DFT results

Experiment gives unstrained Si3N4 (P63/m) a highest zone-centre phonon of 1047 cm⁻¹ (Raman). DFT-PBEsol gives γ-Si3N4 in Fd-3m (+3% uniaxial strain along [111]) (remark: without LO-TO splitting) a highest-frequency Γ mode without LO–TO splitting of 925 cm^-1. r2SCAN+rVV10 predicts that ZrWSe4 in P2/m (remark: without LO-TO splitting) has a highest-frequency Γ mode without LO–TO splitting of 277 cm^-1.